Computed values

InSbTe (P-3m1) | r2SCAN+rVV10 | V/N 35.4 Å³/atom
NiAs-type nickel(II) telluride (P6₃/mmc) | DFT-r2SCAN | V/N 18.3 Å³/atom [measured: volume 18.15 Å³/atom (diffraction)]
PtZrO4 (P21/c) | DFT-r2SCAN | V/N 12.0 Å³/atom
Mo₃O₈ (Cmmm) | r2SCAN+rVV10 | V/N 13.2 Å³/atom
LaNi2Al5 (Immm) | DFT-r2SCAN | V/N 17.0 Å³/atom
BaSrCrRuO6 (P63mc) | DFT-r2SCAN | V/N 12.8 Å³/atom
NbPd₃Te₃ (Pmma) | r2SCAN+rVV10 | V/N 22.2 Å³/atom
ScNiBe₂ (R-3m) | DFT-r2SCAN | V/N 12.0 Å³/atom
RhAu₃Sb₂ (P1) | r2SCAN+rVV10 | V/N 19.8 Å³/atom
Hf₂NbFe (P4/nmm) | DFT-r2SCAN | V/N 17.9 Å³/atom
Ti₁₅FeC₁₅N (R-3m) | DFT-r2SCAN | V/N 10.0 Å³/atom
Sc2TiSi (P4/nmm) | DFT-r2SCAN | V/N 20.2 Å³/atom
NbMnBe₂ (R-3m) | DFT-PBEsol | V/N 11.2 Å³/atom
Au₂RuMoO₆ (C2) | DFT-r2SCAN | V/N 14.9 Å³/atom
CaSi2Sb (P4/nmm) | DFT-r2SCAN | V/N 24.2 Å³/atom
SeO (selenium monoxide) (C2) | r2SCAN+rVV10 | V/N 18.1 Å³/atom
B3AsP2 (Imm2) | r2SCAN+rVV10 | V/N 12.2 Å³/atom
Cu₂GeSb₂S₆ (Cm) | r2SCAN+rVV10 | V/N 23.8 Å³/atom
Sr₃VO₆ (Cmc2₁) | DFT-r2SCAN | V/N 16.7 Å³/atom
Ba₂ZnZrS₅ (Pmc2₁) | DFT-r2SCAN | V/N 26.7 Å³/atom
LiLaHf₂N₄ (Immm), no spin | DFT-r2SCAN | V/N 12.6 Å³/atom
Zn₂(CO₃)S (Pna2₁) | r2SCAN+rVV10 | V/N 13.5 Å³/atom
LaCo₂As₃ (Cmcm) | r2SCAN+rVV10 | V/N 17.5 Å³/atom
CoNi₃Be₄ (I4/mmm) | DFT-r2SCAN | V/N 8.6 Å³/atom
Mg₄(BH₄)(BO₃)₂F (C2/c) | r2SCAN+rVV10 | V/N 13.5 Å³/atom
SrNiHf₂O₆ (P2₁) | r2SCAN+U | V/N 12.0 Å³/atom
FeCo₂B (Pnma) | DFT-r2SCAN | V/N 9.5 Å³/atom
CoBe₂Si (I-4m2) | DFT-r2SCAN | V/N 9.3 Å³/atom
3C-barium ruthenate | DFT-r2SCAN | V/N 12.9 Å³/atom [measured: BaRuO3 (R-3m): volume 13.78 Å³/atom (diffraction)]
NbRuIn₂Sn₃ (Fmm2) | DFT-r2SCAN | V/N 22.4 Å³/atom
beta-sodium metaaluminate | DFT-r2SCAN | V/N 12.3 Å³/atom
ordered Mg₀.₂₅Zn₀.₇₅S (R-3m) | DFT-r2SCAN | V/N 16.6 Å³/atom